First-principles data

DFT (PBEsol) predicts that γ-AlH₃ (-3% (010) biaxial strain) has a longest distance from Al to its first shell of neighbours of 1.782 Å and a strain normal to the (010) plane of 1.620 %.
DFT (PBEsol) predicts that hcp Mo has a density of 10.19 g/cm³, a mean distance to the nearest neighbour of 2.733 Å, a lattice constant a of 2.733 Å, a lattice constant c of 4.833 Å and a shortest distance from Mo to another atom of 2.733 Å. In experiments on Mo (Im-3m), the density is 10220 kg/m³ (>99% pure).
r2SCAN meta-GGA predicts that tetragonal BaSrSbCl [P4/mmm] has a volume of 37.2 Å³/atom.
DFT (PBEsol) predicts that B2 AgCd has a bulk modulus of 98 GPa.
r2SCAN meta-GGA predicts that CrB-type CuZr ((100) biaxial strain, ε_∥ = +3%, ε_⊥ = 0) has a density of states within about 0.2 eV of the Fermi level of 0.948 states/eV per atom, a mean Fermi velocity of 2.428 10⁵ m/s, an energy relative to the unstrained cell of 26.09 meV/atom and a mean in-plane stress, positive in tension of 7.700 GPa.
SevenNet-l3i5 (machine-learned potential) predicts that hexagonal LaRe₃Si₂ [P6/mmm] (remark: doubtful: it relaxed to a cell whose proportions differ from the given one's by over 8%; without LO-TO splitting) has a highest zone-center phonon of 383 cm-1.
DFT (PBEsol) gives NbMo5 [Cmmm] (-1% biaxial strain in the (001) plane) a longest distance from Mo to its first shell of neighbours of 3.204 Å and a strain normal to the (001) plane of 0.934 %.
DFT (PBEsol) gives CaSrSn2O6 [Amm2] a density of 5.737 g/cm³, a mean distance to the nearest neighbour of 2.124 Å, a lattice constant a of 8.087 Å, a lattice constant b of 5.712 Å, a lattice constant c of 5.779 Å and a mean distance from the Sn site to its 6 nearest neighbours of 2.032 Å.
GFN1-xTB (tight binding) gives 4H-SiC [P6₃mc] (+3% axial strain in the [0001] direction) a volume of 11.5 Å³/atom. In experiments on unstrained SiC (R3m), the volume is 10.33 Å³/atom (diffraction).
DFT (PBE) predicts that trigonal HfSiGe₂ [P3m1] has a formation energy of 0.35 eV/atom.
DFT (PBEsol) gives bct Sn [I4/mmm] a bulk modulus of 56 GPa. In the lab, it shows a bulk modulus of 56.65 GPa (body-centered tetragonal, high-pressure phase, extrapolated to zero pressure, diamond anvil XRD).
DFT (PBE) gives orthorhombic Al₃B₅C [Amm2] (constrained to the Mg₃B₅C lattice) a mean distance to the nearest neighbour of 1.954 Å and a mean distance from the Al site to its 12 nearest neighbours of 2.476 Å.
GW (G0W0 from LDA) predicts that tetragonal HfTiO₄ [P4̄m2] has a computed smallest direct gap of 3.974 eV.
DFT (PBEsol) gives L10 NiFe [P4/mmm] (-1.5% (001) biaxial strain) a lowest optical phonon at the zone centre (negative if imaginary) of 211.0 cm⁻¹.
DFT (PBE) predicts that MgS [Fm-3m] (on the lattice of MgSe) has a Poisson's ratio (Hill average) of 0.186, a longitudinal speed of sound in a polycrystal of 5.802 km/s, a transverse speed of sound in a polycrystal of 3.603 km/s and an elastic Debye temperature of 429.4 K.
DFT-LDA gives TaWAl6 [C2/m] a computed band gap of 0.00 eV.
BLYP gives trigonal CaMn₂Sb₂ [P3̄m1] (-2.4% (0001) biaxial strain) a largest spin moment on one atom of 3.934 μB, an energy relative to the unstrained cell of 8.035 meV/atom and a mean in-plane stress, positive in tension of -1.912 GPa. When unstrained CaMn2Sb2 (P-3m1) is measured, the ordered moment is 3.46 μB (for Mn, neutron diffraction).
DFT (PBEsol) predicts that ZnSn3O4 [Pmm2] has a computed smallest direct gap of 1.677 eV.
GW (G0W0 from PBE) gives tetragonal ZrTiO₄ [P4̄m2] (under an applied pressure of 6 GPa) a computed band gap of 3.88 eV. When ZrTiO4 (alloy, Pbcn) at ambient pressure is measured, the band gap is 3.65 eV (diffuse reflectance at room temperature).
DFT (PBE) gives hexagonal ScIr₆AsP₃ [P6̄] a formation energy of -0.52 eV/atom.
DFT (PBE) gives Pb6S3Se2Te [P4/mmm] (at 0.5 GPa) a computed smallest direct gap of 0.375 eV.
PET-OMAD-S (machine-learned potential) predicts that Sn6SSe2Te3 [C2/m] has a shear modulus (Hill average) of 24.83 GPa and a Young's modulus (Hill average) of 63.48 GPa.
DFT-LDA predicts that trigonal CoNiCu [P3m1] (-1.5% (101̄0) biaxial strain) has a density of states within about 0.2 eV of the Fermi level of 1.033 states/eV per atom, a mean Fermi velocity of 2.983 10⁵ m/s, a spin polarisation near the Fermi level of -62.52 %, a largest spin moment on one atom of 1.409 μB, an energy relative to the unstrained cell of 6.339 meV/atom and a mean in-plane stress, positive in tension of -6.455 GPa.
HSE06@PBE predicts that monoclinic Sn₃S₂Se₄ [C2/m] (C2/m-ordered, unlike-pair fraction 33%) has a computed smallest direct gap of 1.492 eV.
DFT-LDA gives hexagonal Mg₂MoN₂Cl [P6̄m2] a density of states within about 0.2 eV of the Fermi level of 0.343 states/eV per atom.
DFT (PBE) gives SrTiO3 [Amm2] (+3% uniaxial strain along [001]) a lowest optical phonon at the zone centre (negative if imaginary) of 124.4 cm⁻¹, a mean electronic relative permittivity of 5.546 and a long-wavelength refractive index (mean over directions) of 2.355. In the lab, unstrained SrTiO3 (Pm-3m) shows an electronic permittivity of 6.1 (from refractive index squared) and a refractive index of 2.49 (average index).
r2SCAN meta-GGA predicts that monoclinic CdHgSTe [P2] has a computed smallest direct gap of 0.681 eV.
MACE-MPA-0+D3(BJ) (machine-learned potential) predicts that tetragonal Hf₂SnTiO₈ [I4̄2m] (remark: without LO-TO splitting) has a highest zone-center phonon of 727 cm-1.
DFT-LDA predicts that tetragonal Ag₂ZnGeS₄ [I4̄] ((001) biaxial strain, ε_∥ = +1.5%, ε_⊥ = 0) has a computed smallest direct gap of 0.710 eV. Experimentally, unstrained Ag2ZnGeS4 (tetragonal, I-42m) has a band gap of 2.5 eV.
DFT (PBEsol) gives tetragonal Sr₂HfTiO₆ [P4/mmm] (+1% (001) biaxial strain) a volume of 13.0 Å³/atom.
DFT (PBE) predicts that tetragonal CsKNO₈I [I4̄m2] (+1.2% axial strain in the [110] direction) has an energy relative to the unstrained cell of 0.052 meV/atom and a uniaxial stress, positive in tension of 0.125 GPa.
GFN1-xTB (tight binding) gives trigonal Ga₅BAs₆ [P3m1] ((101̄0) biaxial strain, ε_∥ = +3%, ε_⊥ = 0) an energy relative to the unstrained cell of 17.53 meV/atom and a mean in-plane stress, positive in tension of 3.914 GPa.